{"compound": "ZnMn2Se4", "space_group": "No. 227", "method": "DFT (PBE)", "atomic volume [Å^3/atom]": 21.8}
{"compound": "zinc-blende SiGe", "space_group": "F-43m", "method": "GW (G0W0 from LDA)", "computed direct band gap [eV]": 2.215}
{"compound": "Ti3PtGe4", "space_group": "No. 6", "method": "PET-OMAD-S (machine-learned potential)", "G_H [GPa]": 39.75, "Young's modulus (Voigt–Reuss–Hill average) [GPa]": 107.9}
{"compound": "LiCaSb", "space_group": "No. 129", "system": "+3% (001) biaxial strain, out-of-plane dimension fixed", "method": "WC", "computed energy gap [eV]": 0.95}
{"compound": "Co3Sn2S2", "space_group": "R-3m", "system": "+1.5% biaxial strain in the (10-10) plane", "method": "MACE-MPA-0 (machine-learned potential)", "atomic volume [Å^3/atom]": 15.9, "experimental value": "unstrained Co3Sn2S2 (R-3m): volume 15.54 Å³/atom (diffraction)"}
{"compound": "ordered Hf0.75Zr0.25", "space_group": "No. 25", "system": "ε_biax = -2.4% in the (010) plane", "method": "DFT (PBEsol)", "maximum first-shell Hf–neighbour separation r_max [Å]": 3.127, "(010) out-of-plane strain [%]": 1.893}
{"compound": "KLaRu2O6", "space_group": "Imm2", "method": "HSE06 hybrid DFT", "remark": "doubtful: the run may have ended in a false, metastable or unconverged electronic or spin state", "computed energy gap [eV]": 0.00}
{"compound": "Eu2NiGa12", "space_group": "P4/nbm", "method": "PBE+U", "ΔH_f [eV atom⁻¹]": -0.35}
{"compound": "ZrTiSe4", "space_group": "P-4m2", "system": "at 1 GPa", "method": "DFT (PBE)", "remark": "doubtful: so small a gap may close between the k-points", "computed energy gap [eV]": 0.05}
{"compound": "WSe2", "system": "two-dimensional (2D) nanosheet, uniaxial ΔL/L_0 = +3% along the in-plane direction orthogonal to a shortest lattice vector", "method": "DFT (PBEsol)", "E(ε) − E(0) [meV per atom]": 10.65, "in-plane uniaxial stress (+ tensile, − compressive) [N/m]": 3.800}
{"compound": "cinnabar HgTe", "space_group": "No. 152", "method": "HSE06@PBE", "computed energy gap [eV]": 0.70, "experimental value": "HgTe (F-43m): band gap 0.0 eV (300 K)"}
{"compound": "IrCoNiAl", "space_group": "No. 216", "method": "DFT (PBE)", "frequency of the lowest Γ-point optical mode (negative values denote imaginary frequencies) [cm⁻¹]": 161.2}
{"compound": "GeSiC2", "space_group": "P3m1", "system": "+3.6% biaxial strain in the (11-20) plane, other dimensions held", "method": "GFN1-xTB (tight binding)", "remark": "without LO-TO splitting", "top zone-centre optical mode [cm⁻¹]": 621}
{"compound": "VW2NbS8", "space_group": "No. 25", "method": "vdW-DF-C09", "remark": "doubtful", "near-Fermi-level density of states (DOS, window half-width ≈ 0.4 eV) [states/eV per atom]": 0.443, "maximum local spin moment [μ_B]": 0.014}
{"compound": "ordered Hg0.8Zn0.2Te", "space_group": "No. 119", "method": "PET-OMAD-S (machine-learned potential)", "atomic volume [Å^3/atom]": 33.2}
{"compound": "Pb2TiHfO6", "space_group": "No. 123", "method": "DFT (PBEsol)", "atomic volume [Å^3/atom]": 13.0}
{"compound": "PtNi3Al4", "space_group": "R3", "method": "MACE-MPA-0 (machine-learned potential)", "stiffness matrix element C44 [GPa]": 79.54}
{"compound": "orthorhombic NiGe", "space_group": "No. 62", "system": "-2.25% uniaxial deformation along [100]", "method": "PET-OMat-S (machine-learned potential)", "atomic volume [Å^3/atom]": 13.6, "experimental value": "unstrained NiGe (Pnma): volume 13.40 Å³/atom (diffraction)"}
{"compound": "ScInSi2O7", "space_group": "C2", "system": "at 3 GPa", "method": "optB88-vdW", "computed direct band gap [eV]": 3.765}
{"compound": "RuSi", "space_group": "Pm-3m", "system": "on the lattice of CoSi", "method": "DFT (PBEsol)", "nearest-neighbor distance averaged over all atoms [Å]": 2.381, "average of the 8 shortest interatomic distances from the Ru site [Å]": 2.381}
{"compound": "YCl", "system": "two-dimensional (2D) nanosheet, biaxial in-plane strain ε = +2.4%", "method": "rSCAN", "E_vac − E_F [eV]": 4.34}
{"compound": "Na2SnPbI6", "space_group": "No. 83", "method": "HSEsol", "computed energy gap [eV]": 1.61}
{"compound": "Si", "space_group": "Ia-3", "method": "GFN1-xTB (tight binding)", "v_t (polycrystal) [km s⁻¹]": 4.240, "Debye temperature derived from elastic moduli [K]": 515.5, "experimental value": "Debye temperature 517 K (polycrystal, calorimetric, low-temperature heat capacity); Si (Fd-3m): transverse speed of sound 5.4 km/s"}
{"compound": "In3Al2BN6", "space_group": "No. 8", "method": "optB88-vdW", "effective mass of electrons [m_e]": 0.18}